Computed values

When hexagonal boron nitride (space group P63/mmc, hexagonal) is calculated with HSEsol, the calculated lowest direct bandgap is 4.859 eV. In experiments on BN (hexagonal (h-BN), P63/mmc), the smallest direct gap is 6.45 eV (film, doped, 300 K, photocurrent excitation spectroscopy).

When tetragonal ordered Mg0.6Cd0.4O (space group I4/mmm, tetragonal) (-1.2% equibiaxial strain in (100)) is calculated with DFT-PBEsol (remark: doubtful), the mh* (harmonic average over directions) is 0.671 mₑ.

When monoclinic ordered In0.75Al0.25N (space group Pm, monoclinic) is calculated with r²SCAN+D4, the electron effective mass is 0.11 mₑ.

We ran MACE-MPA-0 (machine-learned potential) on monoclinic dimanganese diphosphate (space group C2/m, monoclinic) (starting from the C2 structure) (remark: not the ground state) and found that its E − E(C2/m) is 0.00 meV/atom.

We ran PBE+D3(BJ) on VSn3S6Se2 (space group P2/m) (-1.6% biaxial strain in the (001) plane) and found that its unit-cell parameter a is 6.291 Å, its b lattice parameter is 3.524 Å, its c is 11.74 Å, its calculated density is 4.834 g/cm3, its average nearest-neighbor distance ⟨dNN⟩ is 2.509 Å and its shortest V nearest-neighbour distance is 2.411 Å.

We ran r²SCAN+rVV10 on β-divanadium pentoxide (remark: without LO-TO splitting) and found that its highest phonon wavenumber at q = 0 (without LO–TO splitting) is 1100 cm⁻¹. When it is measured, the highest zone-centre phonon is 1017 cm⁻¹ (powder, Raman spectroscopy).

We ran DFT-PBE on monoclinic Y4SbO4Cl (space group P2/m, monoclinic) and found that its DOS within ~0.2 eV of EF is 0.051 states/eV per atom.

We ran WC on trigonal Ga2AlInN2As2 (space group P3m1, trigonal) and found that its average volume per atom is 17.9 Å3/atom.